Calculated properties

## Ga3AlAs2Sb2 in Pm, #6
MN15 results
computed widest band gap in the vicinity of the Fermi level: 1.865 eV
computed HOMO-LUMO gap: 1.865 eV

## GaAl3PAs3 in Pmm2, neutral P-on-Ga antisite, 32-atom cell
HSE results
computed widest band gap in the vicinity of the Fermi level: 0.682 eV
computed HOMO-LUMO gap: 0.587 eV

## CdSiAsP in I212121, #24
HISS results
electron effective mass: 0.31 m₀

## IrAl3 in P63/mmc, #194, (0001) surface, thickness t = 7.7 Å
PET-OMat-S (machine-learned potential) results
specific surface energy: 1.2 J/m^2

## Au3In3Sn2, (110) film, about 10 Å thick ({110} on the underlying tetragonal axes)
OFR2 results
density of states within about 0.2 eV of the Fermi energy: 0.386 states/eV per atom

## Sc5GaN6 in Pmmm, #47, V_Sc^{×} (site 2 of 3), 48 atoms per supercell, pure elements as reference
r²SCAN results
ΔE_f: 10.1 eV

## TaNb2 in Cmmm
PET-MAD-S 1.6 (machine-learned potential) results
G_Hill: 21.89 GPa
Hill-averaged Young's modulus: 61.76 GPa
Poisson's ratio (Hill): 0.411
longitudinal sound velocity v_l (polycrystalline): 3.608 km/s
polycrystalline transverse sound velocity: 1.402 km/s
elastic-constant Debye temperature T_D: 179.8 K

## BaPdGe in P213, #198, (001) surface, thickness t = 13.5 Å
HISS results
remark: doubtful: it includes the strain energy of another functional's geometry
specific surface energy: 0.9 J/m^2

## PdSnSe4 in C2/m, Te substituting for Se (next to 2 Pd and 1 Sn), 1 in 24
r2SCAN+D3(BJ) results
energy of substitution: 0.2 eV

## VPt3S2Se6, Rh_Pt (site 3 of 3) in a sheet, 16.7% Rh-doped
HISS results
ionization energy: 6.2 eV

## KCuFCl2 in I4/mcm, #140, (100) surface, thickness t = 7.0 Å
SevenNet-l3i5 (machine-learned potential) results
specific surface energy: 0.1 J/m^2

## anti-ThCr2Si2-type Gd2BiO2, F_O, 25% F-doped
HSE results
total spin moment m_s of the cell: 28.08 Bohr magnetons
maximum local spin moment: 6.925 Bohr magnetons

## Al2GeO5 in Pnnm
GGA-PBEsol results
photon energy at which the absorption coefficient reaches 10 μm⁻¹: 5.317 eV
R at 589 nm: 8.060 %
RI at 589 nm: 1.793
k (589 nm): 0.000
RI at 193 nm: 2.057
k (193 nm): 0.366

## LaRhSn in P31m
HISS results
density of states within about 0.4 eV of the Fermi energy: 0.487 states/eV per atom

## La5Pb2O12 in C2/m, #12
HSE results
average volume per atom: 16 A^3/atom

## SrCu in Pnma, #62, La_Sr (7-fold site), 1-in-16 replacement
r²SCAN results
density of states within about 0.4 eV of the Fermi energy: 0.569 states/eV per atom

## AgIBr2 in C2/m, #12
r2SCAN+D4 results
formation energy per atom: -0.5 eV atom⁻¹

## Ti5Se4 in I4/m, (101) surface, 12.9 Å film
GGA-PBEsol results
specific surface energy: 1.6 J/m^2

## ordered Sc0.6Ga0.4N, (001)-oriented film, ~8 Å thick ({110} of the parent cubic lattice), outermost N replaced by P
GGA-PBEsol results
mean NN distance: 2.203 angstrom
geometric thickness (center to center of the outermost atoms): 7.985 angstrom
nearest-neighbour separation between a substitutional atom and the host film: 2.436 angstrom

## NbOBrI2 in C2, #5, V_O^{×}, 30-atom simulation cell
PBE0 results
remark: doubtful
computed widest band gap in the vicinity of the Fermi level: 1.289 eV

## Bi2Te2Se in Cm, #8
rVV10 results
bulk modulus B: 32 GPa
measured: Bi2Te2Se (alloy, R-3m): bulk modulus 38.3 GPa (synchrotron powder diffraction)

## SrMgNiGa in R3m, #160, Ga_Ni^{×}, 32-atom simulation cell
r2SCAN+rVV10 results
density of states within about 0.4 eV of the Fermi energy: 0.577 states/eV per atom

## VCdI4 in C2/m, sheet, 2 layers
PBEsol+DMFT results
max. long-lived d moment (PM state): 3.029 Bohr magnetons
largest instantaneous d-shell moment m_inst: 3.122 Bohr magnetons

## GaAl3P2Sb2 in Cm, #8, (010) surface, thickness t = 8.2 Å
HSE results
mean NN distance: 2.419 angstrom
z_max − z_min of the slab's atomic positions: 6.991 angstrom
closest atom–atom distance: 2.315 angstrom

## Nb2Au3 in I4/mmm, #139, (110) surface, thickness t = 4.1 Å
HSE results
computed band-gap energy: 0.0 eV

## AsNbO4 in P21, #4, Ge_As, 1-in-4 replacement
r2SCAN+D3(BJ)-ATM results
total spin moment m_s of the cell: 1 Bohr magnetons
maximum local spin moment: 0.151 Bohr magnetons

## A15 triniobium germanide, Fe_Nb, 1-in-24 replacement
OFR2 results
density of states within about 0.4 eV of the Fermi energy: 1.008 states/eV per atom

## HgZn5S4Se2 in P1, #1
MGGAC results
computed widest band gap in the vicinity of the Fermi level: 2.100 eV
computed HOMO-LUMO gap: 2.100 eV

## V5Al3 in C2/m, #12, W_V (next to 4 Al and 8 V), 1-in-20 replacement
BEEF-vdW results
remark: doubtful: it includes the strain energy of another functional's geometry
energy of substitution: 0.3 eV

## Mg2Ru2Sn, (100) film, about 10 Å thick (on the ordered crystal's own axes), with Zn for the outermost Mg
HISS results
remark: doubtful: the cells may be in different spin or electronic states, so their differences needn't come from the stated change
net spin moment: 0.4 μB/atom

## B20 PdAl, Nb_Al, 1-in-16 replacement
r2SCAN-L results
remark: doubtful: it includes the strain energy of another functional's geometry
energy of substitution: 1.7 eV

## Mg4Zr5 in I4/mmm, #139, (100) surface, thickness t = 9.4 Å
HSE results
density of states within about 0.2 eV of the Fermi energy: 0.761 states/eV per atom